{"formula": "Ga7AlN5P3", "sg": "Pm", "case": "Va_Ga[0] (site 1 of 7), 32-atom supercell, referenced to the pure elements", "xc": "r2SCAN meta-GGA", "energy of formation [eV]": 4.0}
{"formula": "Sr4Al2InPbBi8", "sg": "Pmm2", "xc": "DFT (PBEsol)", "atomic volume [A^3/atom]": 29}
{"formula": "Ag4Cu", "sg": "I4/m", "xc": "HSE12", "density of states N(E) averaged over approximately E_F ± 0.2 eV [states/eV per atom]": 0.218}
{"formula": "PtSnNb2S8", "sg": "Pm", "case": "sheet, 2-layer slab", "xc": "DFT-LDA", "WF [eV]": 6.0}
{"formula": "NbTi2SnS8", "sg": "C2", "case": "sheet, 2 layers", "xc": "rVV10", "cleavage energy E_cl [J/m2]": 0.4}
{"formula": "MgCd5Y3Ag3", "sg": "Imm2", "xc": "DFT (PBEsol)", "density of states N(E) averaged over approximately E_F ± 0.4 eV [states/eV per atom]": 0.426, "G_Hill [GPa]": 26.11, "VRH Young's modulus [GPa]": 70.06, "maximum zone-centre vibrational frequency of the computational cell [cm^-1]": 239.7, "enthalpy of mixing ΔH_mix from the F-43m end members Mg2YAg and Cd2YAg [meV per atom]": 3.682, "ν (Hill average)": 0.342}
{"formula": "RuIn3", "case": "(100) film, roughly 10 Å in thickness, outermost In sites occupied by Tl", "xc": "DFT (PBEsol)", "average nearest-neighbor distance ⟨d_NN⟩ [angstrom]": 2.657, "thickness between the outermost atoms [angstrom]": 9.572, "nearest-neighbour distance from a substitution site to the rest of the slab [angstrom]": 2.782}
{"formula": "InGa3N3As", "sg": "Cm", "case": "C_N (next to 3 Ga and 1 In), 1 out of 12", "xc": "DFT-LDA", "density of states N(E) averaged over approximately E_F ± 0.4 eV [states/eV per atom]": 0.100}
{"formula": "AlSb(101) surface", "sg": "P42/mnm", "case": "11.3 Å thick film", "xc": "HSE06 hybrid DFT", "valence band maximum below the vacuum level [eV]": 5.3, "expt.": "AlSb (phase not stated): ionisation energy 5.22 eV (photothreshold)"}
{"formula": "rocksalt GaN", "sg": "Fm-3m", "case": "Cd_Ga, 1 out of 27", "xc": "HSE06 hybrid DFT", "remark": "doubtful", "total spin magnetic moment of the cell [μ_B]": 0.250, "maximum local spin moment [μ_B]": 0.026}
{"formula": "RhPCl2", "case": "Si_P in a sheet, 1 out of 9", "xc": "MS1", "remark": "doubtful", "WF [eV]": 6.7}
{"formula": "RuIn2BiO8", "sg": "Cmmm", "case": "Va_O[0] (next to 1 Bi, 1 In and 1 Ru), 24-atom supercell", "xc": "DFT (PBEsol)", "density of states N(E) averaged over approximately E_F ± 0.4 eV [states/eV per atom]": 0.358, "spin polarisation near the Fermi level [%]": 24.43, "total spin magnetic moment of the cell [μ_B]": 2.629, "maximum local spin moment [μ_B]": 0.868}
{"formula": "CsTlIn2I4", "sg": "P2/m", "case": "Rb_Cs, 1 out of 4", "xc": "r2SCAN meta-GGA", "substitutional energy [eV]": 0.0}
{"formula": "RbTeF6", "case": "(11-20) film, slab thickness of about 8 Å, indexed in the ordered cell, F atoms nearest the surface replaced with Cl", "xc": "DFT (PBEsol)", "average nearest-neighbor distance ⟨d_NN⟩ [angstrom]": 2.221, "thickness between the outermost atoms [angstrom]": 7.992, "nearest-neighbour distance from a substitution site to the rest of the slab [angstrom]": 2.443}
{"formula": "ScMnFe4", "sg": "F-43m", "case": "Mo_Fe, x_Mo = 6.25%", "xc": "PBEsol+DMFT", "highest long-lived on-site d-electron moment in the paramagnetic (PM) phase [μ_B]": 3.668, "largest instantaneous d-shell magnetic moment [μ_B]": 3.801}
{"formula": "ordered MgGe0.5Si0.5O3", "sg": "P21/c", "case": "Si_Mg[0], 40-atom supercell", "xc": "r2SCAN meta-GGA", "average nearest-neighbor outward relaxation at the defect site [angstrom]": 0.086, "displacement d_max of the most displaced host atom [angstrom]": 0.278}
{"formula": "Ni6In2C", "sg": "Fm-3m", "xc": "r2SCAN meta-GGA", "enthalpy of formation [eV/atom]": -0.1}
{"formula": "TiCu2Al", "sg": "Fm-3m", "case": "Ge_Al, 1 out of 8", "xc": "mBEEF", "remark": "doubtful: it includes the strain energy of another functional's geometry", "substitutional energy [eV]": 0.8}
{"formula": "ScIn3Ga2N6", "sg": "P3m1", "case": "Va_N[0] (site 3 of 6), 36-atom supercell", "xc": "DD-r²SCANH", "remark": "doubtful: the moment doesn't fit the electron count, so bands are partly filled on this k-mesh", "calculated largest E_g near the Fermi energy [eV]": 1.734, "calculated energy of the lowest unoccupied state relative to the highest occupied state [eV]": 0.000, "total spin magnetic moment of the cell [μ_B]": 0.556, "maximum local spin moment [μ_B]": 0.060}
{"formula": "Ta5Pt(110) surface", "sg": "C2/m", "case": "9.5 Å thick film", "xc": "HSE06 hybrid DFT", "density of states N(E) averaged over approximately E_F ± 0.2 eV [states/eV per atom]": 0.582}
{"formula": "ullmannite (NiSbS)", "case": "(001) face, 8.8 Å thick film", "xc": "DFT-LDA", "density of states N(E) averaged over approximately E_F ± 0.2 eV [states/eV per atom]": 0.459}
{"formula": "ScFeGe", "sg": "P4/nmm", "case": "neutral Sc vacancy, 24-atom cell, from the pure elements", "xc": "r²SCAN+rVV10", "energy of formation [eV]": 3.4}
{"formula": "Sr3GaSb3", "sg": "P21/c", "case": "Zn_Ga (site 1 of 2), 1 out of 8", "xc": "DFT (PBEsol)", "remark": "doubtful", "substitutional energy [eV]": 0.1}
{"formula": "In7P3As3Sb", "sg": "Imm2", "case": "S_P (site 2 of 3), 1 out of 6", "xc": "r2SCAN meta-GGA", "substitutional energy [eV]": 0.1}
{"formula": "YCu4In", "sg": "F-43m", "case": "Ga_In, 1 out of 4", "xc": "HSE06 hybrid DFT", "calculated energy of the lowest unoccupied state relative to the highest occupied state [eV]": 0.000}
{"formula": "In4Ga3As2Sb5", "sg": "P1", "case": "Va_As[0] (next to 4 Ga and 2 In), 28-atom supercell, referenced to the pure elements", "xc": "DFT (PBEsol)", "energy of formation [eV]": 0.6}
{"formula": "TaRh3", "sg": "P63/mmc", "case": "(0001) surface, 11.0 Å film", "xc": "DFT (PBEsol)", "surface energy per unit area [J/m2]": 2.7}
{"formula": "KBrF4", "sg": "I4/mcm", "xc": "r2SCAN meta-GGA", "length of lattice vector a [angstrom]": 6.170, "unit-cell parameter c [angstrom]": 11.06, "expt.": "a = 6.1, c = 11.051 Å (single crystal, 100 K, single-crystal X-ray diffraction)"}
{"formula": "Mg6MnGa2", "case": "(10-10) film, slab thickness of about 14 Å, indexed in the ordered cell, Ga atoms nearest the surface replaced with Sn", "xc": "HSE12s", "density of states N(E) averaged over approximately E_F ± 0.2 eV [states/eV per atom]": 0.378, "spin polarisation near the Fermi level [%]": -1.52, "maximum local spin moment [μ_B]": 4.551}
{"formula": "RhAl4Ge", "sg": "I41/amd", "case": "(110) surface, 8.4 Å film", "xc": "r2SCAN meta-GGA", "WF [eV]": 4.3}
{"formula": "tetradymite (Bi2Te2S)", "sg": "R-3m", "xc": "r²SCAN+D3(BJ)", "length of lattice vector a [angstrom]": 4.254, "unit-cell parameter c [angstrom]": 30.47, "expt.": "a = 4.238, c = 29.589 Å (tetradymite)"}
{"formula": "LuAlO3", "sg": "Imma", "case": "In substituting for Al, 1 in 8", "xc": "DFT-LDA", "remark": "doubtful: it includes the strain energy of another functional's geometry", "substitutional energy [eV]": 5.7}